Crystal, Space group, Theory, Remark, Result, experiment
monoclinic Cu2SiS3, Cc, HSE06, -, calculated band gap 1.8 eV, band gap 2.56 eV (powder)
Bi₂Ge₂O₇, "C2/m, #12", r2SCAN, elastically unstable, elastic constant (C46) 32.2 GPa, -
GeS₂Se₂Sr₂, "Ama2, #40", r2SCAN+rVV10, -, field gradient Vzz (Ge) -0.33 ×10²¹ V/m²; field gradient's asymmetry (Ge) 0.08; quadrupole coupling size (Ge) 1.58 MHz; highest NQR line (Ge) 0.264 MHz; field gradient Vzz (Se) 33.1 ×10²¹ V/m²; field gradient's asymmetry (Se) 0.10, -
Sb₂Sr₂Zn, "Cmc2₁, #36", r2SCAN+rVV10, -, distance to the next valence band 0.01 eV, -